Benchmark for CaC2-II (C2/c)

Density
- calculated, r2SCAN+rVV10: 2.24 g/cm³
- calculated, PBE0: 2.2 g/cm³
- calculated, GGA-PBEsol: 2.283 g/cm³
- calculated, HSE06 hybrid DFT: 2.198 g/cm³
- calculated, r2SCAN meta-GGA: 2.196 g/cm³
- lab: 2.17 g/cm³ (II, X-ray density)

Highest zone-center phonon (calculated without LO-TO splitting)
- calculated, GGA-PBE: 1875 cm⁻¹
- calculated, GGA-PBEsol: 1880 cm⁻¹
- calculated, RPBE: 1863 cm⁻¹
- calculated, r2SCAN meta-GGA: 1925 cm⁻¹
- calculated, PET-OMAD-S+D3(BJ) (machine-learned potential): 1871 cm⁻¹
- lab: 1874 cm⁻¹ (powder, Raman)